DFT results

We ran DFT-PBEsol on cubic Sr6AlFeO2 [#225] and found that its bulk modulus is 41 GPa. We ran PET-MAD-S 1.6 (machine-learned potential) on monoclinic Lu3InC2F4 [#8] and found that its bulk modulus is 86 GPa. We ran DFT-HSE06 on FeB-type TiSi [#62] (ε_biax = +1% in the (001) plane) and found that its volume is 14.8 Å³ per atom. When ScHfTi2C4 [P2/m] is calculated with DFT-r2SCAN, the volume is 11.3 Å³ per atom. When ScZn2 [P6/mmm] (-1% biaxial strain in the (0001) plane) is calculated with PET-OMat-S (machine-learned potential), the lowest optical phonon at the zone centre (negative if imaginary) is 110.0 cm⁻¹. We ran TM on trigonal ZrTaSnS6 [#156] (under 2 GPa) and found that its calculated band gap is 0.00 eV. We ran PET-OMat-S+D3(BJ) (machine-learned potential) on tetragonal ordered Ga0.4Al0.6P [#119] and found that its energy of formation is -0.51 eV per atom. When tetragonal YNi2Ga2C [#123] is calculated with vdW-DF-cx, the volume is 13.7 Å³ per atom. When monoclinic ZrS3 [#11] is calculated with PET-OMat-S+D3(BJ) (machine-learned potential), the volume is 20.2 Å³ per atom. We ran r2SCAN+D3(BJ) on rhombohedral CaIn2SnO6 [#146] (ε_biax = +1.5% in the (10-10) plane) and found that its calculated band gap is 2.29 eV. When tetragonal LuScSe2 [#123] is calculated with DFT (LDA), the energy of formation is -1.70 eV per atom. We ran optPBE-vdW on orthorhombic Au4CuSn3 [#25] and found that its density of states within about 0.2 eV of the Fermi level is 0.361 states/eV per atom. As measured, BP (F-43m) has a refractive index of 3.34 (at 458 nm, 298 K, Brewster angle). As measured, BP (zincblende, F-43m) has an electronic permittivity of 8.6. We ran DFT-r2SCAN on wurtzite BP [#186] and found that its mean electronic relative permittivity is 8.677 and its long-wavelength refractive index (mean over directions) is 2.946. When cubic IrPdCuGa [#216] (ε_biax = +2% in the (001) plane) is calculated with PET-MAD-S 1.6 (machine-learned potential) (remark: without LO-TO splitting), the top optical phonon is 213 cm⁻¹. In experiments on RuSi (P213), the band gap is 0.26 eV (electrical transport). When B20 RuSi is calculated with HSE12s, the calculated band gap is 0.74 eV. When Zr2VAl3 [R-3m] (+2.4% uniaxial strain along [0001]) is calculated with DFT-r2SCAN, the net moment is 0.22 μB per atom. We ran SCAN on tetragonal Ga3P2As [#119] and found that its volume is 21.0 Å³ per atom. We ran DFT-r2SCAN on tetragonal ordered K0.5Li0.5GaS2 [#82] (remark: without LO-TO splitting) and found that its top optical phonon is 371 cm⁻¹. When tetragonal ScRh2Si2 [#139] is calculated with vdW-DF2, the energy of formation is -0.78 eV per atom. As measured, LaAuAl3 (I4mm) has a band gap of 0 eV (a metal, no gap). When tetragonal LaAuAl3 [#107] is calculated with DFT-HSE06, the calculated band gap is 0.00 eV. Measurements on unstrained TaNO (P21/c) find a band gap of 2.4 eV. When beta-TaNO [P21/c] (+1.6% biaxial strain in the (010) plane) is calculated with rVV10, the calculated band gap is 1.97 eV. When PdSnTe2 [R-3m] is calculated with PET-OMAD-S (machine-learned potential), the elastic constant C44 is 49.14 GPa, the Poisson's ratio (Hill average) is 0.324, the longitudinal speed of sound in a polycrystal is 3.588 km/s, the transverse speed of sound in a polycrystal is 1.833 km/s and the elastic Debye temperature is 209.3 K. When rhombohedral LaPtNiSi [#160] (same cell size and shape as LaPtNiAl) is calculated with DFT-r2SCAN, the density of states within about 0.2 eV of the Fermi level is 0.450 states/eV per atom, the mean Fermi velocity is 6.022 10⁵ m/s, the Drude plasma energy (mean over directions) is 4.942 eV, the Drude plasma energy (in the basal plane) is 5.629 eV, the Drude plasma energy (along c) is 3.146 eV and the resistivity times mean free path, ρλ (mean over directions) is 13.27 10⁻¹⁶ Ω m². We ran DFT-HSE06 on Ca2SeTe [P4/mmm] and found that its calculated band gap is 2.60 eV.